First-principles data

[DFT-PBEsol] CdP2O6 (cadmium metaphosphate) (C2/m) (remark: doubtful): direction-averaged hole mass m_h (harmonic mean) = 1.905 m0
[DFT-PBEsol] L12 TaCo3: unit cell dimension a = 3.588 angstrom, crystallographic density D_x = 12.87 g cm⁻³, mean distance to the closest neighbouring atom = 2.537 angstrom, shortest Co–neighbor distance in the first coordination shell = 2.537 angstrom, longest center-to-vertex distance in the Co coordination polyhedron = 2.537 angstrom; vs experimental value: a = 3.647 Å (α, Cu3Au type, metastable phase, X-ray diffraction), density 12.25 g/cm³ (α, Cu3Au type, X-ray density, metastable phase, X-ray diffraction)
[DFT-PBE] rock-salt CsH (Fm-3m): theoretical bandgap = 2.27 eV; vs experimental value: band gap 4.4 eV (at zero pressure)
[DFT-PBE] K2CuAs (Cmcm), -0.75% equibiaxial strain in (001): average electron effective mass = 0.28 m0
[DFT-PBEsol] berlinite-type gallium orthophosphate: lowest zone-centre optic mode frequency (negative when imaginary) = 49.15 cm^-1, average electronic part of the relative permittivity = 2.730, mean long-wavelength refractive index = 1.652, birefringence (n_e − n_o) = 0.020; vs experimental value: electronic permittivity 2.57 (optical), refractive index 1.603 (quartz type, at 589 nm)
[HSE06@PBE] PF5 (P63/mmc), +4.5% shear strain between [1-100] and [0001]: theoretical bandgap = 10.09 eV
[DFT-PBEsol] In5GaTe4Se2, isolated sheet: ionization energy = 5.52 eV
[DFT-PBEsol] Fe2Co3Ni3 (Pmmm): total magnetic moment per atom = 1.50 μB/atom
[DFT-PBE] SnGe3Si2N8 (Pm): theoretical bandgap = 1.97 eV
[DFT-PBEsol] tetragonal lead titanium oxide (P4mm): volume = 12.6 Å^3/atom; vs experimental value: volume 12.67 Å³/atom (158 K, diffraction)
[PET-OMat-S (machine-learned potential)] NiSi (Pmmn), -1.2% uniaxial strain along [010]: total energy per atom referenced to zero strain = 0.155 meV/atom, uniaxial normal stress (compression negative) = -0.163 GPa
[DFT-PBEsol] RbAuO2 (Cmcm): theoretical bandgap = 1.55 eV
[DFT (LDA)] Si4C3Ge (P3m1) (remark: doubtful: it includes the strain energy of another functional's geometry): ΔE_f = 0.05 eV/atom
[DFT-r2SCAN] wurtzite zinc(II) sulfide, starting prototype: wurtzite: volume = 19.6 Å^3/atom; vs experimental value: volume 19.81 Å³/atom (diffraction)
[r2SCAN+D3(BJ)] CdZnCl4 (C2/m): lowest zone-centre optic mode frequency (negative when imaginary) = 60.16 cm^-1
[HSE06@PBE] InGa2AlO6 (R3): theoretical bandgap = 4.33 eV
[DFT-PBEsol] InP (indium(III) phosphide) (remark: doubtful): ε_s = 15.3; vs experimental value: static permittivity 12.37 (table mostly at 300 K)
[PET-OMAD-S (machine-learned potential)] HfSiC2 (P63mc): Voigt–Reuss–Hill shear modulus = 56.51 GPa, Hill Young's modulus E_H = 152.5 GPa, C11 = 275.1 GPa, C12 = 103.2 GPa, C13 = 123.2 GPa, C33 = 264.4 GPa
[DFT-r2SCAN] HgZn5STe5 (P3m1): volume = 28.1 Å^3/atom
[DFT (LDA)] CoAgAl2 (P4/mmm), +1% [001] uniaxial strain: total magnetic moment per atom = 0.08 μB/atom
[DFT (LDA)] Pb2HgSn2Te5 (P4mm): electronic DOS in a window of about ±0.2 eV centered on the Fermi energy = 0.322 states/eV per atom
[DFT-PBE] PtTe (R-3m): electronic DOS in a window of about ±0.2 eV centered on the Fermi energy = 0.459 states/eV per atom, avg. Fermi velocity v_F = 8.232 10⁵ m/s
[DFT-PBE] Ba2ZrTiS6 (Pmm2): ΔE_f = -1.70 eV/atom
[DFT (LDA)] SnWO5 (I4mm): theoretical bandgap = 1.95 eV
[DFT-PBE] NiAg2Hg (C2/m), -1.6% equibiaxial strain in (100): electronic DOS in a window of about ±0.2 eV centered on the Fermi energy = 0.421 states/eV per atom, avg. Fermi velocity v_F = 6.751 10⁵ m/s, total energy per atom referenced to zero strain = 3.337 meV/atom, average in-plane normal stress (+ tensile, − compressive) = -1.709 GPa
[DFT-PBE] B2 MgLa (Pm-3m): electronic DOS in a window of about ±0.2 eV centered on the Fermi energy = 0.988 states/eV per atom, avg. Fermi velocity v_F = 3.715 10⁵ m/s, polarization-averaged intraband plasma energy = 3.806 eV, ⟨ρλ⟩ (orientational average) = 14.49 10⁻¹⁶ Ω m²
[PET-OMat-S (machine-learned potential)] Hf5NbN6 (C2/m): lowest zone-centre optic mode frequency (negative when imaginary) = 103.6 cm^-1
[HSE06@PBE] Pb2SnS4 (Ama2): theoretical bandgap = 2.43 eV
[DFT (LDA)] 2H-SiC (P63mc): B_0 = 229 GPa; vs experimental value: SiC (phase not stated): bulk modulus 224 GPa
[PBEsol+D3(BJ)] CsGeI2Br (P4/mmm) (remark: doubtful: the gap is so narrow that the bands may be inverted): average electron effective mass = 0.05 m0
[HSE06@PBE] InGaAl2O6 (R3), +4.5% [1-100] uniaxial strain: theoretical direct band gap = 4.454 eV
[DFT-PBEsol] CaZn2 (Imma), pressure: 1 GPa: longest center-to-vertex distance in the Ca coordination polyhedron = 3.680 angstrom, volume strain ε_V = -1.844 %